When Pb₂WO₅ in C2/m, No. 12 is calculated with MS2, the computed minimum direct energy gap is 3.230 eV. When Pb2WO5 (C2/c) is measured, the band gap is 3.4 eV (powder, UV/Vis reflectance edge).

We ran PBE on GeSi9 in R3m and found that its computed minimum direct energy gap is 1.337 eV.

We ran PBEsol on ScGe₂SbTe₅ in P3m1, No. 156 (-3% biaxial strain in the (0001) plane, other dimensions held) and found that its computed minimum direct energy gap is 0.285 eV.

We ran GW (G₀W₀@PBEsol) on B2AsSb in P3m1 (-0.8% biaxial strain in the (0001) plane) and found that its computed minimum direct energy gap is 1.831 eV.

When rhombohedral BiFeO3 in R3c is calculated with PBE, the computed minimum direct energy gap is 1.123 eV.

We ran HSE06@PBE on KAgO in I4/mmm, No. 139 (+4.5% shear strain between [110] and [001]) and found that its computed minimum direct energy gap is 2.967 eV.

We ran PBEsol on a sheet of WSTe and found that its computed minimum direct energy gap is 1.687 eV.

When ordered Sn₀.₅Ge₀.₅S₀.₂₅Se₀.₇₅ in Pm, No. 6 (+3.6% shear strain between [010] and [001]) is calculated with HSE06@PBE, the computed minimum direct energy gap is 1.382 eV.

When a sheet of WS₂ is calculated with HSE06, the computed minimum direct energy gap is 2.416 eV.

When ordered Ge₀.₂₅Si₀.₇₅O₂ in P4̄, No. 81 (+3% uniaxial strain along [100], other dimensions held) is calculated with HSE06@PBE, the computed minimum direct energy gap is 7.003 eV.

When AlB₃N₄ in Imm2, No. 44 (at 0.5 GPa) is calculated with PBE0@PBE, the computed minimum direct energy gap is 4.884 eV.

When SiO₂ in Fd3̄m, No. 227 is calculated with LDA, the computed minimum direct energy gap is 5.248 eV. In the lab, SiO2 (P42/mnm) shows an optical gap of 8.75 eV (single crystal, 290 K, optical absorption threshold).

We ran HSE06 on 8H-ZnS in P6₃mc, No. 186 and found that its computed minimum direct energy gap is 3.418 eV. Measurements on ZnS (P63mc) find a band gap of 3.83 eV (8H).

We ran PBE on ordered CsSn₂Cl₂.₅Br₂.₅ in Cm, No. 8 (+2.4% uniaxial strain along [100]) and found that its computed minimum direct energy gap is 3.076 eV.

We ran GW (G₀W₀@PBE) on rutile TiO₂ in P4₂/mnm, No. 136 (+2% uniaxial strain along [001]) and found that its computed minimum direct energy gap is 3.140 eV. In the lab, unstrained TiO2 (rutile, P42/mnm) shows a smallest direct gap of 3.2 eV.

We ran WC on Ti₂O₃ in R3̄m, No. 166 and found that its computed minimum direct energy gap is 0.542 eV.

We ran HSE06@PBE on WO₃ in P4/nmm, No. 129 (at 8 GPa) and found that its computed minimum direct energy gap is 2.242 eV. Experiment gives WO3 (P21/c) at ambient pressure a smallest direct gap of 3.5 eV (direct optical gap, photoelectrochemical).

When Na2SO in P31m (+1% biaxial strain in the (0001) plane) is calculated with PBE, the computed minimum direct energy gap is 1.581 eV.

We ran r²SCAN on GeBiSbTe4 in R3m (+2% biaxial strain in the (0001) plane, other dimensions held) and found that its computed minimum direct energy gap is 0.323 eV. In experiments on unstrained GeBiSbTe4 (trigonal, R-3m), the band gap is 0.2 eV.

When ordered Ba₀.₅Sr₀.₅TiO₃ in P4/mmm, No. 123 (+2.25% shear strain between [110] and [001]) is calculated with PBE, the computed minimum direct energy gap is 1.827 eV. In the lab, Ba0.5Sr0.5TiO3 (alloy, Pm-3m) shows a smallest direct gap of 3.96 eV (film, optical transmittance).

When Ba₂InSbSe₅ in Cmc2₁, No. 36 (+2.25% uniaxial strain along [001], other dimensions held) is calculated with PBE0@PBE, the computed minimum direct energy gap is 2.656 eV.

We ran PBE+D3(BJ) on ordered Li₄Sr₀.₅Ca₀.₅B₂O₆ in P2/m, No. 10 and found that its computed minimum direct energy gap is 4.589 eV.

We ran HSE06@PBE on Rh₂O₃ in R3̄c, No. 167 and found that its computed minimum direct energy gap is 2.223 eV. In experiments on Rh2O3 (III, Pbca), the band gap is 1.2 eV.

When SnZn₃Hf₄O₁₂ in Im3̄, No. 204 is calculated with PBE, the computed minimum direct energy gap is 3.770 eV.